## Ag2O3 (Fdd2, orthorhombic), +3% uniaxial deformation along [001]
hybrid DFT (HSE06) results
remark: without LO-TO splitting
highest zone-center phonon: 602 cm-1

## Ta3NbPd8 (C2/m)
AM05 results
density of states within about 0.4 eV of the Fermi level: 0.601 states/eV per atom

## Ti2NbNi (Cmmm, orthorhombic)
PET-OMat-S (machine-learned potential) results
volume: 16 Å³/atom

## LaAlTa2O8 (Imm2, orthorhombic)
DFT-PBEsol results
remark: without LO-TO splitting
highest zone-center phonon: 846 cm-1

## TiNbCuAl3 (R3m, rhombohedral)
PET-OMAD-S (machine-learned potential) results
bulk modulus: 129 GPa

## N2S3O (Cc, monoclinic), at 2 gigapascals
HSE06+D3(BJ) results
volume: 16 Å³/atom

## NaICl2 (P63/mmc)
DFT (r2SCAN) results
computed band gap: 1.6 eV

## Zr2GeN (P63/mmc)
hybrid DFT (HSE06) results
bulk modulus: 171 GPa

## TaV2MoP4 (Pmm2, orthorhombic)
hybrid DFT (HSE06) results
volume: 14 Å³/atom

## ordered PtSe1.5Te0.5 (P3m1, trigonal)
r2SCAN+rVV10 results
density of states within about 0.2 eV of the Fermi level: 0.256 states/eV per atom

## HfWSe2Te2 (P3m1, trigonal)
MS-PBEl results
density of states within about 0.2 eV of the Fermi level: 0.293 states/eV per atom

## CsLaO2 (R3m)
DFT-PBEsol results
electron effective mass: 0.56 m_e

## Mg2Rh6C (Fm-3m, cubic)
DFT-PBEsol results
bulk modulus: 216 GPa

## Be4SO3 (Amm2, orthorhombic), ε_biax = -1% in the (001) plane
r2SCAN+D3(BJ) results
lowest optical phonon at the zone centre (negative if imaginary): 141.2 cm⁻¹
mean electronic relative permittivity: 3.683
long-wavelength refractive index (mean over directions): 1.919

## Ti2Cd (I4/mmm, tetragonal)
SCAN results
volume: 18 Å³/atom
experiment: volume 18.36 Å³/atom (diffraction)

## Bi2Se3 (R-3c, rhombohedral), cell parameters taken from Bi2S3
DFT (r2SCAN) results
remark: doubtful
static dielectric constant: 43
experiment: unstrained Bi2Se3 (rhombohedral tetradymite, R-3m): static permittivity 113 (in the basal plane)

## HfRhPdAg (Pmmm)
DFT-PBEsol results
formation energy: -0.6 eV/atom

## Sc2GaN3 (I4/mmm, tetragonal), at 3 gigapascals
WC+SOC results
computed smallest direct gap: 0.396 eV

## SnSiSe3 (R-3, rhombohedral)
hybrid DFT (HSE06) results
remark: doubtful: it includes the strain energy of another functional's geometry
formation energy: -0.2 eV/atom

## LiKMoO4 (I-4, tetragonal)
DFT-PBEsol results
lowest optical phonon at the zone centre (negative if imaginary): 73.52 cm⁻¹
mean electronic relative permittivity: 2.446
long-wavelength refractive index (mean over directions): 1.564
birefringence (extraordinary less ordinary index): 0.013

## Ba4Nb2O9 (P63/m)
DFT (r2SCAN) results
remark: without LO-TO splitting
highest zone-center phonon: 793 cm-1

## BaSr3Pd (Pm-3m)
DFT-PBEsol results
bulk modulus: 20 GPa

## MoCuAl2 (P4/mmm)
HISS results
volume: 14 Å³/atom

## CdHgSeTe (R3m, rhombohedral)
PET-OMAD-S (machine-learned potential) results
formation energy: -0.3 eV/atom